DFT results

Within DD-r2SCANH, Rb$_{3}$NbO$_{4}$ in I-42m is found to have a calculated band gap of 6.7 eV.
Experimentally, unstrained Ta2O5 (phase not stated) has a band gap of 3.85 eV (crystalline). Within MS2, B-Ta$_{2}$O$_{5}$ in C2/c ((100) biaxial strain, ε = +2%) is found to have a calculated band gap of 3.3 eV.
Measurements on unstrained HfSe3 (P21/m) find a band gap of 1.02 eV. Within DFT (LDA), HfSe$_{3}$ in P2$_{1}$/m (under biaxial strain of -3% in the (001) plane, other dimensions fixed) is found to have a calculated band gap of 0.0 eV.
Within DD-RSH-CAM, Ca$_{3}$ZrTi$_{2}$O$_{9}$ in P-3m1 is found to have a calculated band gap of 4.9 eV.
Within hybrid DFT (HSE06), HgRhSi$_{2}$ in P4/nmm is found to have a calculated band gap of 0.0 eV.
Within HSE06+D3, C8H12N4 in P-1 (-1.2% uniaxial strain along [001]) is found to have a calculated band gap of 4.8 eV.
Within DFT (LDA), C$_{2}$H$_{7}$N$_{3}$S$_{2}$ in P-1 is found to have a calculated band gap of 1.4 eV.
Ru$_{2}$RhNi$_{2}$Co$_{5}$ in R-3m was studied in r2SCAN-L, where its calculated band gap equals 0.0 eV.
Ag$_{3}$TlZrS$_{4}$ in P-43m (in the Ag$_{3}$TlTiS$_{4}$ lattice) was studied in RS-DDH, where its calculated band gap equals 3.1 eV.
Experiment gives CeNi (Cmcm) a band gap of 0 eV (a metal, no gap). Within HSEsol+SOC, CeNi in Pm-3m is found to have a calculated band gap of 0.0 eV.
EuCuSF in P4/nmm (under uniaxial strain of +2% in the [001] direction) was studied in DFT (PBEsol), where its calculated band gap equals 0.0 eV.
Within LDA (VWN), GeGaBiSe in P3m1 is found to have a calculated band gap of 0.1 eV.
Within PBEsol+DMFT, CoCu$_{2}$Al$_{2}$ in I4/mmm is found to have a calculated band gap of 0.0 eV.
PdV$_{2}$S$_{6}$ in C2/m was studied in optPBE-vdW, where its calculated band gap equals 0.0 eV.
CsKCu$_{2}$C$_{4}$ in P4/mmm was studied in DFT (r2SCAN), where its calculated band gap equals 1.9 eV.
ZrCo$_{7}$ in P-6m2 was studied in MS-PBEl, where its calculated band gap equals 0.0 eV.
GaAlPAs in Pmm2 (under 3 GPa) was studied in DFT (LDA), where its calculated band gap equals 1.1 eV.
CeTeF in P6$_{3}$/mmc was studied in TM, where its calculated band gap equals 0.0 eV.
Sn$_{8}$TeSe$_{7}$ in Cm was studied in DFT (LDA), where its calculated band gap equals 0.6 eV.
Within HISS, Pd4NiAuSn2 in Pmmm is found to have a calculated band gap of 0.0 eV.
Within TM, Ba$_{2}$NiPtRu$_{2}$Ge$_{4}$ in P-4m2 is found to have a calculated band gap of 0.0 eV.
Zn$_{2}$CrS$_{4}$ in Fmm2 was studied in DFT (LDA), where its calculated band gap equals 0.3 eV.
Mg2MnWO6 in P21/c (↑↓↑↓ spin stacking of (001) planes) was studied in DFT (r2SCAN), where its calculated band gap equals 0.9 eV.
CoCu2Al4 in C2/m (+2% biaxial strain in the (001) plane) was studied in DFT (r2SCAN), where its calculated band gap equals 0.0 eV.
Within RS-DDH, Rb2PbCl4 in C2/m is found to have a calculated band gap of 5.5 eV.
Ga$_{4}$Al$_{3}$As$_{3}$Sb$_{4}$ in R3m (in the Ga$_{4}$Al$_{3}$P$_{3}$Sb$_{4}$ lattice) was studied in DFT (PBEsol), where its calculated band gap equals 0.0 eV.
Cu9NTe3 in Pm-3m was studied in hybrid DFT (HSE06), where its calculated band gap equals 0.0 eV.
Within DFT (r2SCAN), Mg4La2AuAg in Amm2 (Amm2 order with 44% unlike pairs) is found to have a calculated band gap of 0.0 eV.
ZnSn2O5 in C2/c was studied in hybrid DFT (HSE06), where its calculated band gap equals 2.9 eV.
CdZn$_{4}$S$_{2}$Se$_{3}$ in R3m ((0001) biaxial strain, ε = -1.2%) was studied in hybrid DFT (HSE06), where its calculated band gap equals 2.4 eV.
Ge$_{3}$ZnS$_{3}$Se in R3m was studied in DFT (r2SCAN), where its calculated band gap equals 0.0 eV.
C$_{10}$H$_{8}$N$_{6}$ in P2$_{1}$ (under 0.5 GPa) was studied in HSE06+D3, where its calculated band gap equals 4.8 eV.